Calculated properties

With GGA-PBE, we obtain for KO3Br [R3m] ((0001) in-plane biaxial strain of -2%) (remark: without LO-TO splitting) a maximum zone-center phonon frequency (no LO-TO splitting) of 761 cm^-1. Calculations on OsPb [P213] with LDA (remark: doubtful: the gap is so narrow that the bands may be crossed or inverted) yield a calculated minimum direct band gap of 0.112 eV. With optB88-vdW, we obtain for SiC [Pmma] a D(E) averaged from about 0.2 eV below to about 0.2 eV above EF of 0.233 states/eV per atom and an average Fermi velocity of 7.175 10⁵ m/s. Experimentally, HfN (Fm-3m) at ambient pressure has a volume of 11.53 Å³/atom (diffraction). With LDA, we obtain for rock-salt HfN (at 20 GPa) an atomic volume of 10.5 A^3/atom. With MACE-MPA-0 (machine-learned potential), we obtain for a 2D sheet of GaSe (strained +1% along both in-plane axes) a lowest q = 0 optical phonon frequency ν_opt (minus sign if imaginary) of 55.56 cm^-1. Calculations on GaAl3PSbAs2 [Amm2] (+3.6% biaxial strain in the (001) plane) with GGA-PBE yield an a-axis length of 4.246 Å, a b of 8.507 Å, a length of lattice vector c of 11.18 Å, a density ρ of 3.729 g/cm³, a ⟨dNN⟩ of 2.495 Å and a shortest Al–neighbor distance in the first coordination shell of 2.445 Å. Calculations on Ge2Si3 [Cm] (-2% biaxial strain in the (010) plane) with CHGNet 0.3.0 (machine-learned potential) yield an E_strain of 4.432 meV per atom and an average in-plane stress (σxx + σyy)/2 (tensile > 0) of -1.571 GPa. Calculations on cubic SnTiO3 with GGA-PBEsol yield a reciprocal of the direction-averaged inverse hole effective mass of 0.335 m_0. As measured, unstrained AlSb (F-43m) has a highest zone-centre phonon of 319 cm⁻¹ (infrared reststrahlen reflectivity). Calculations on AlSb [Cmcm] (uniaxial strain ∥ [010]: +3%) with PET-OMat-S (machine-learned potential) (remark: without LO-TO splitting) yield a maximum zone-center phonon frequency (no LO-TO splitting) of 240 cm^-1. Calculations on RuCu2Al6 [Cmmm] with GGA-PBEsol yield a formation energy of -0.21 eV atom⁻¹. With WC, we obtain for NaPbI3 [Pm-3m] a calculated minimum direct band gap of 1.292 eV. Calculations on ZnCdSn2O6 [R3] (at 10 GPa) with HSE06@PBE yield a calculated E_gap of 3.24 eV. With GGA-PBEsol, we obtain for Fe3PtNi8 [Pmmm] ((001) in-plane biaxial strain of -3%) an atomic volume of 10.8 A^3/atom. Calculations on calcite-type TiBO3 [R-3c] with GGA-PBEsol yield a net magnetic moment μ of 0.20 μ_B/atom. Experimentally, ZnSe (F-43m) has a bulk modulus of 62.4 GPa. Calculations on wurtzite ZnSe [P63mc] with LDA yield a K0 of 71 GPa. With rVV10, we obtain for ScNbPb2F6 [Amm2] a density ρ of 6.699 g/cm³, a ⟨dNN⟩ of 2.309 Å, an a-axis length of 7.305 Å, a b of 3.022 Å, a length of lattice vector c of 14.97 Å and a ⟨d⟩ from the Pb site to its 2 NNs of 2.899 Å. Calculations on ordered In0.5Ga0.5N [P3m1] with PET-OMAD-S (machine-learned potential) yield a formation energy of -0.24 eV atom⁻¹. Calculations on WMoRu2Co4 [Amm2] with BLYP yield an atomic volume of 12.9 A^3/atom. Calculations on ordered GaSe0.75S0.25 [P3m1] (sheared by +1.2% between the [11-20] and [0001] axes) with LDA yield an electron effective mass of 0.14 m_0. With PET-OMat-S (machine-learned potential), we obtain for ordered Cd0.5Zn0.5S [P3m1] an elastic constant C44 of 20.90 GPa. With GGA-PBEsol, we obtain for Ca2ZnAs2 [I4/mmm] (remark: doubtful: the gap is so narrow that the bands may be crossed or inverted) a calculated E_gap of 0.14 eV. With LDA, we obtain for Ag3Al [Pmmn] a D(E) averaged from about 0.2 eV below to about 0.2 eV above EF of 0.305 states/eV per atom. With SCAN, we obtain for Cu6AlGe [Pmm2] a calculated E_gap of 0.00 eV. In experiments on unstrained MgCO3 (R-3c), the volume is 9.31 Å³/atom (297 K, diffraction). Calculations on magnesite (MgCO3) ((11-20) in-plane biaxial strain of +3%) with GGA-PBE yield an atomic volume of 10.1 A^3/atom. With r²SCAN, we obtain for FeSi [P6/mmm] a D(E) averaged from about 0.2 eV below to about 0.2 eV above EF of 0.576 states/eV per atom, an electron spin polarization in an energy window around EF of -24.77 % and a largest single-site spin moment (m_max) of 1.631 μB. Calculations on hexagonal Li3P [P63/mmc] (+2% biaxial strain in the (0001) plane) with GGA-PBEsol yield a lowest q = 0 optical phonon frequency ν_opt (minus sign if imaginary) of 122.1 cm^-1. As measured, Cd3Se3O10 (P21) has a = 8.303, b = 5.338, c = 10.848 Å (diffraction, on the paper's own axes). Calculations on Cd3Se3O10 [P21] (-1.5% biaxial strain in the (010) plane) with GGA-PBEsol yield an a-axis length of 8.266 Å, a b of 5.437 Å, a length of lattice vector c of 10.58 Å, a density ρ of 5.413 g/cm³, a ⟨dNN⟩ of 1.798 Å and a shortest O–neighbor distance in the first coordination shell of 1.655 Å. Calculations on Al3PAs2 [P3m1] with PBE+D3(BJ) yield an atomic volume of 21.9 A^3/atom. Experiment gives Ag (Fm-3m) a bulk modulus of 100 GPa (fcc, commercial purity). Calculations on Ag [Fm-3m] with r²SCAN yield a K0 of 103 GPa. With MS2, we obtain for ScGaAl2P4 [P4/mmm] (+3% biaxial strain in the (001) plane, other dimensions held) a D(E) averaged from about 0.2 eV below to about 0.2 eV above EF of 0.274 states/eV per atom. With r²SCAN, we obtain for CsRbSnBrI5 [Imm2] an atomic volume of 44.0 A^3/atom. Measurements on Al (Fm-3m) at ambient pressure find a volume of 16.60 Å³/atom (diffraction). With PET-MAD-S 1.6 (machine-learned potential), we obtain for Al [Fm-3m] (at 4 GPa) an atomic volume of 15.3 A^3/atom.